Benchmark for D024 TiNi3

### Lattice constant c
| source | value | notes |
|---|---|---|
| measured | 8.319 Å | D0_24, 74.77 at.% Ni |
| GGA-PBEsol | 8.211 Å | calculated |
| HSE | 8.245 Å | calculated |
| PBE0 | 8.241 Å | calculated |
| RPBE | 8.405 Å | calculated |
| r2SCANh | 8.219 Å | calculated |
| rev-vdW-DF2 | 8.277 Å | calculated |
| rVV10 | 8.372 Å | calculated |
| r²SCAN | 8.242 Å | calculated |
| optB86b-vdW | 8.266 Å | calculated |
| revPBE+D3 | 8.181 Å | calculated |
| MS2 | 8.219 Å | calculated |
| r2SCAN0 | 8.186 Å | calculated |
| DFT-LDA | 8.126 Å | calculated |
| vdW-DF-cx | 8.232 Å | calculated |

### Formation energy
| source | value | notes |
|---|---|---|
| measured | -140.3 kJ/mol, or -0.3635 eV/atom | formation enthalpy |
| measured | -33.5 kcal/mol, or -0.363 eV/atom | formation enthalpy, hexagonal, 298 K |
| measured | -140.16 kJ/mol, or -0.36317 eV/atom | formation enthalpy, 298 K |
| HSE | -0.408 eV/atom | calculated |
| r2SCAN+D4 | -0.464 eV/atom | calculated |
| r²SCAN | -0.465 eV/atom | calculated |
| PET-OMat (a learned potential that was trained on PBE), at its own relaxed structure and not DFT's | -0.476 eV/atom | calculated |
| revTPSS | -0.492 eV/atom | calculated |
| HSEsol | -0.468 eV/atom | calculated |
| MACE-MPA-0 (a learned potential that was trained on PBE), at its own relaxed structure and not DFT's | -0.468 eV/atom | calculated |
| DFT-LDA | -0.541 eV/atom | calculated |
| GGA-PBE | -0.489 eV/atom | calculated |
| r2SCAN-L | -0.462 eV/atom | calculated |
| GGA-PBEsol | -0.514 eV/atom | calculated |
| r2SCANh | -0.455 eV/atom | calculated |
| PBE0 | -0.424 eV/atom | calculated |
| SevenNet-l3i5 (machine-learned potential) | -0.503 eV/atom | calculated |

### Volume
| source | value | notes |
|---|---|---|
| measured | 11.67 Å³/atom | diffraction |
| GGA-PBEsol | 11.26 Å³/atom | calculated |
| optB88-vdW | 11.67 Å³/atom | calculated |
| r²SCAN | 11.38 Å³/atom | calculated |
| LAK | 11.94 Å³/atom | calculated |
| BEEF-vdW | 11.87 Å³/atom | calculated |
| BLYP | 12.26 Å³/atom | calculated |
| GGA-PBE | 11.76 Å³/atom | calculated |
| DFT-LDA | 10.9 Å³/atom | calculated |
| HSE | 11.32 Å³/atom | calculated |
| RPBE | 12.08 Å³/atom | calculated |
| MACE-MPA-0 (a learned potential that was trained on PBE), at its own relaxed structure and not DFT's | 11.79 Å³/atom | calculated |
| revPBE | 11.99 Å³/atom | calculated |
| rVV10 | 11.92 Å³/atom | calculated |
| PBE0 | 11.31 Å³/atom | calculated |